Crystal, Space group, Case, Theory, Remark, Result, expt.
SrLi2GeS2Se2, "C2, #5", biaxially strained by -1% in the (001) plane, DFT-PBEsol, -, volume 21.7 Å³/atom, -
Lu4N2O3, "C2/m, #12", -, MACE-MPA-0 (machine-learned potential), without LO-TO splitting, top optical phonon 691 cm-1, -
HgGa2Se2, "R-3m, #166", -, PBEsol0, -, volume 26.7 Å³/atom, -
BaAlSiN3, P21, -, PET-MAD-S 1.6 (machine-learned potential), -, lowest optical phonon at the zone centre (negative if imaginary) 110.7 cm⁻¹, -
NiAs-type cobaltous sulfide, -, -, DFT-r2SCAN, -, density of states within about 0.2 eV of the Fermi level 0.557 states/eV per atom; mean Fermi velocity 3.798 10⁵ m/s, -
Y2Al2Se, "R-3m, #166", -, DFT-HSE06, -, theoretical band gap 0.00 eV, -
Ag4IrCu, I422, -, DFT-r2SCAN, -, "resistivity times mean free path, ρλ (along c) 19.05 10⁻¹⁶ Ω m²", -
antiperovskite Sr3SnO, -, -1.6% strain applied along the [001] axis, PBEsol+D3, -, "energy relative to the unstrained cell 2.138 meV/atom; uniaxial stress, positive in tension -1.704 GPa", -
CoZn, "Pm-3m, #221", -, LAK, doubtful, largest spin moment on one atom 1.794 μB, -
cubic boron nitride, -, +1.2% strain applied along the [001] axis, Hartree-Fock, -, theoretical smallest direct gap 19.26 eV, "BN (hexagonal (h-BN), P63/mmc): smallest direct gap 6.4 eV (film, 300 K, photocurrent spectroscopy)"
Mg2CdNi3Zn2, "Immm, #71", -, DFT-HSE06, -, density of states within about 0.2 eV of the Fermi level 0.234 states/eV per atom, -
B3PAsSb, "Cm, #8", -, DFT (LDA), doubtful: it includes the strain energy of another functional's geometry, energy of formation 0.02 eV/atom, -